GeSn2Se6 in #12 | r²SCAN (remark: doubtful) | average electron effective mass: 0.36 mₑ
ordered Sc0.5In0.5WN3 in #6 | r²SCAN | wavenumber of the lowest-lying optical phonon at the Brillouin zone centre (negative if imaginary): 56.92 cm^-1
Ta3In in P4/mmm, -1.2% biaxial strain in the (100) plane | PET-MAD-S 1.6 (machine-learned potential) | wavenumber of the lowest-lying optical phonon at the Brillouin zone centre (negative if imaginary): 107.0 cm^-1
ZrLiSe2 in #164 | HISS | atomic volume: 19.9 Å³/atom
Au3PtRu2V2 in #69 | r²SCAN (remark: doubtful) | magnetization M: 0.17 μB/atom
ZnAuIrZr in #119 | DFT-LDA | density of states within about 0.2 eV of the Fermi energy: 0.366 states/eV per atom | average Fermi velocity: 2.525 10⁵ m/s
Bi2S2Se in R-3m, +1.6% uniaxial strain along [1-100] | r²SCAN+D3(BJ) | wavenumber of the lowest-lying optical phonon at the Brillouin zone centre (negative if imaginary): 41.46 cm^-1
vanadium pentoxide (V2O5) in #2, uniaxial [100] strain of -1% | rVV10 (remark: without LO-TO splitting) | top zone-centre optical mode: 969 cm^-1; vs experiment: unstrained V2O5 (layered V2O5 (PDF 41-1426), Pmmn): highest zone-centre phonon 996 cm⁻¹ (powder, operando Raman spectroscopy)
Cd2MgPbTeSSe2 in #1 | GGA-PBEsol | average electron effective mass: 0.29 mₑ
ZrHf2SeTe5 in #156 | rVV10 | bulk elastic modulus: 30 GPa
ScMgPt2Al in I-4m2 | GGA-PBEsol | enthalpy of formation: -0.82 eV atom⁻¹
Zn4CaSe5 in #119 | PET-OMAD-S (machine-learned potential) | atomic volume: 24.4 Å³/atom